Experimentally, Mn4N (Pm-3m) has a saturation moment per atom of 0.2 μB. We ran revTPSS on Mn4N (#221) (remark: doubtful) and found that its magnetization M is 0.33 μB per atom.
We ran PBEsol on CdMn3Te4 (#164) (magnetic ordering: ferromagnetic) and found that its magnetization M is 1.60 μB per atom.
When La2Fe2AlSn (#62) is calculated with PBE, the magnetization M is 0.00 μB per atom.
When CaMnBi2 (#129) is calculated with PW91 (remark: not the ground state), the magnetization M is 1.04 μB per atom.
Measurements on Ni0.75Pd0.25 (alloy, Fm-3m) find a saturation moment per atom of 0.59 μB. We ran LDA on Ni3Pd (#164) and found that its magnetization M is 0.54 μB per atom.
When a nanosheet of MnBi2Te4 is calculated with HSE06, the magnetization M is 0.71 μB per atom.
We ran PBE+U on Sr3RuMn2O9 (#194) and found that its magnetization M is 0.00 μB per atom.
When Sr5V2InO10 (#139) is calculated with PBE+U, the magnetization M is 0.17 μB per atom.